Simulation summary

K2CdSiSe4 in I-4 was studied in LAK (remark: doubtful: it includes the strain energy of another functional's geometry), where its formation energy equals -1.00 eV/atom.
ordered W0.75Mo0.25 in P2/m, no. 10 (+1.5% uniaxial strain along [100], other dimensions held) was studied in TPSS, where its density of states within about 0.2 eV of the Fermi level equals 0.481 states/eV per atom.
SnWO5 in Pm, no. 6 was studied in RPBE (remark: doubtful: it includes the strain energy of another functional's geometry), where its formation energy equals -1.61 eV/atom.
rutile SnO2 in P42/mnm (-1% uniaxial strain along [001]) was studied in HSE06@PBE, where its computed band gap equals 2.79 eV. As measured, unstrained SnO2 (P42/mnm) has a band gap of 3.6 eV (300 K, optical).